First-principles data

With rev-vdW-DF2, we obtain for Th2PtAs2 in P63/mmc, hexagonal a density of 11.40 g cm⁻³, a formation energy with respect to competing phases of 21 meV atom⁻¹ and an electronic DOS g(E_F) of 0.15 per eV per atom. With TASK, we obtain for AgIn2PSe2 in I-4m2, tetragonal a computed E_g^dir − E_g (TASK) of 0.00 eV. With HSE06 hybrid DFT, we obtain for ScB3O6 in Ibam, orthorhombic a computed minimum direct energy gap of 5.83 eV, a density of 3.24 g cm⁻³ and a formation energy with respect to competing phases of 72 meV atom⁻¹. Calculations on the (20-21) surface plane of WC-type vanadium mononitride with r2SCAN meta-GGA yield a γ_surf of 3.25 J/m². With r²SCAN+U, we obtain for Ni2Ge3O8 in R-3m (temperature: 300) (remark: without scattering by spins) a largest principal value of the r2SCAN+U BTE lattice thermal conductivity tensor at 300 K of 17.84 W/m-K, a r2SCAN+U BTE mean phonon thermal conductivity at 300 K neglecting phonon-isotope scattering of 14.93 W/m-K, an a-axis lattice thermal conductivity κ_lat at 300 K (r2SCAN+U, phonon BTE) of 17.84 W/m-K, a lattice contribution to the thermal conductivity along b at 300 K (Peierls–Boltzmann equation, r2SCAN with a Hubbard U correction) of 17.84 W/m-K and a c-axis lattice thermal conductivity at 300 K from the Boltzmann transport equation with r2SCAN+U of 7.97 W/m-K. As measured, Cu2GeS3 (Cc) has a band gap of 1.59 eV (exciton photoluminescence). Calculations on monoclinic Cu2GeS3 in Cc with DD-RSH-CAM with spin-orbit coupling yield a computed E_gap of 1.53 eV. With r2SCAN meta-GGA, we obtain for the (100) surface plane of AcHg6 in P4/mmm, tetragonal a γ_surf of 0.45 J/m². Calculations on Sc5ZrN6 in C2/m, monoclinic with r2SCAN meta-GGA yield an incompressibility of 222 GPa. Calculations on Cs3VF8 in P63mc, hexagonal with r²SCAN+U yield an incompressibility of 16 GPa. Calculations on BiGeTe3 in P-31m, trigonal with the RPA on the rivals' mixture (on r²SCAN's orbitals) yield an energy above the mixture of competing phases (RPA) of -40 meV atom⁻¹. With r²SCAN, with a whole hole, we obtain for Hf2ON in P-3m1 (element: N, hole: whole) a position of the first maximum in the first derivative of the full-core-hole N K-edge XAS spectrum of 397.7 eV, a position of the first N K-edge XANES peak (full core hole) of 401.69 eV, a cross-section σ at the first nitrogen K-edge NEXAFS peak with a full 1s hole of 1.821 Mb and a position of the nitrogen K-edge absorption maximum in the full core-hole (FCH) approximation of 401.7 eV. Calculations on CuHgMn2O6 in C2/m with HSE06 hybrid DFT (remark: without scattering by spins) yield an aa component of the lattice thermal conductivity tensor at 300 K (phonon Boltzmann equation, DFT-HSE06) of 17.28 W/m-K, a lattice thermal conductivity κ_b at 300 K from HSE06 BTE calculations of 47.47 W/m-K, a c-axis κ_l at T = 300 K obtained by solving the BTE at the HSE06 level of 9.27 W/m-K, an average isotopically pure lattice thermal conductivity at 300 K (BTE, HSE06) of 26.76 W/m-K and a lattice thermal conductivity (LTC) along the highest-LTC direction, HSE06-BTE, 300 K of 47.47 W/m-K. As measured, CuTaO3 (R-3c) has a band gap of 2.23 eV (powder, diffuse reflectance). With HSE06 hybrid DFT, we obtain for CuTaO3 in R-3c, rhombohedral a computed minimum direct energy gap of 2.14 eV. With r²SCAN+rVV10, we obtain for Gd2SnSe5 in Pbam (remark: the magnetic order is undecided) a largest local moment of 7.01 μ_B, a saturation magnetization of 0.00 T and an energy advantage of parallel spin alignment over the best alternative arrangement of -5 meV per magnetic atom. With Meep, on r²SCAN, we obtain for CaPd6Sb4 in P-6m2, hexagonal a wire-grid PER at 365 nm of 22.1 dB and a wire-grid polarizer transmittance at 365 nm of 65 %. Calculations on the (001) surface plane of TiWZn in P4/nmm, tetragonal with r2SCAN meta-GGA yield a γ_surf of 1.22 J/m². With r²SCAN+rVV10, we obtain for Ag2ZnGeTe4 in I-4, tetragonal a largest eigenvalue of κ_lat (r2SCAN, phonon BTE, T = 300 K) of 1.24 W/m-K and an increase in lattice thermal conductivity on isotopic purification at 300 K (dispersion-corrected r2SCAN) of 0.64 %. Calculations on Na2ZnSi3O8 in P21, monoclinic with HSE06 hybrid DFT yield an electronic part of the relative permittivity (ε_el) of 2.38, a frequency of the softest optical mode at the Brillouin-zone center of 76 1/cm and a highest zone-centre vibrational frequency including the LO shift of 1176 1/cm. Calculations on NiGeO2 in P1, triclinic with Boltzmann equation in r²SCAN+U yield a proportion of κ_lat due to intermode phonon tunnelling at 300 K (Boltzmann transport, r²SCAN+U) of 12.90 % and a mean fractional linewidth ⟨Γ/ω⟩ at T = 300 K from the r2SCAN+U phonon Boltzmann equation of 5.01 %. With r²SCAN+rVV10, we obtain for the (101) surface plane of In4SbTe3 in I4/mmm, tetragonal a work function φ of 4.41 eV. Calculations on orthorhombic TiNiSi in Pnma, orthorhombic with r2SCAN meta-GGA yield a density of 5.75 g cm⁻³, a formation energy with respect to competing phases of -81 meV atom⁻¹, a cohesive energy E_c of 5.54 eV per atom and an electronic DOS g(E_F) of 0.12 per eV per atom. With r2SCAN meta-GGA, we obtain for Heusler ScPd2In in Fm-3m, cubic a minimum over directions of the phonon-limited resistivity ρ at 300 K (r2SCAN, with SOC correction if any) of 16.74 uOhm cm. With r2SCAN meta-GGA, we obtain for ZnBeSe2 in I-42d, tetragonal a r2SCAN phonon thermal conductivity in the a direction at 300 K from Boltzmann transport theory of 17.72 W/m-K, a BTE-calculated b-direction phonon thermal conductivity κ_ph at 300 K in r2SCAN of 17.72 W/m-K, a c-axis lattice thermal conductivity at 300 K from the Boltzmann transport equation with r2SCAN of 18.11 W/m-K, a MFP below which phonons contribute 50% of κ_lat at 300 K (r²SCAN, BTE) of 171.6 nm, a κ_L (avg., isotopically pure, 300 K, r2SCAN-BTE) of 19.12 W/m-K and a four-phonon contribution to the total scattering rate of heat-carrying phonons at 300 K (BTE, r2SCAN) of 7.9 %. Calculations on the (110) surface plane of Ru3Sn7 in Im-3m, cubic with r2SCAN meta-GGA yield a work function φ of 4.32 eV. Calculations on barium pyroarsenate in P-1, triclinic with r2SCAN meta-GGA yield an incompressibility of 45 GPa. With HSEsol, we obtain for ZrV2O6 in Cm a formation energy per atom of -2.94 eV per atom. In experiments on DyCrO3 (Pnma), the ordered moment is 9.6 μB (orthorhombic perovskite, for Dy, neutron diffraction). Calculations on DyCrO3 in Pnma with r²SCAN+U (remark: 4f moments left out) yield a largest local moment of 2.37 μ_B, a saturation magnetization of 0.00 T and an energy advantage of parallel spin alignment over the best alternative arrangement of -25 meV per magnetic atom. Calculations on Mg2Pd2Ga in Immm, orthorhombic with r2SCAN meta-GGA yield a mean atomic volume of 17.3 Å³ per atom. Calculations on the (101) surface plane of URuSi in Pnma, orthorhombic with r2SCAN meta-GGA yield a work function φ of 2.58 eV. With r²SCAN+rVV10, we obtain for TiNb2C3 in C2/m a mean atomic volume of 10.8 Å³ per atom. With Boltzmann equation in r²SCAN+rVV10, we obtain for CdGaSbS in R3m, rhombohedral a fraction of the phonon thermal conductivity carried by interband tunneling at 300 K (r2SCAN BTE) of 0.46 %, a lattice thermal conductivity anisotropy ratio κ_max/κ_min at 300 K (BTE, r2SCAN) of 1.17, a 300 K lattice thermal conductivity (LTC) in the lowest-κ direction from r2SCAN Boltzmann transport calculations of 10.86 W/m-K, a mean phonon Γ/ω at 300 K (r2SCAN BTE) of 0.98 % and an isotropic average of the lattice thermal conductivity tensor at 300 K (Boltzmann transport, r2SCAN meta-GGA) of 12.12 W/m-K. With Boltzmann equation in r²SCAN, we obtain for CuBeGaSe3 in I-42d, tetragonal (temperature: 300) an isotropic average of the lattice thermal conductivity tensor at 300 K (Boltzmann transport, r2SCAN meta-GGA) of 8.94 W/m-K, a minimum over directions of the r2SCAN lattice thermal conductivity (LTC) at 300 K of 7.37 W/m-K, a κ_L,max/κ_L,min (r2SCAN, 300 K) of 1.32, an average frequency-normalised phonon broadening at 300 K at the r2SCAN level of 1.2 % and a fraction of the phonon thermal conductivity carried by interband tunneling at 300 K (r2SCAN BTE) of 2.47 %.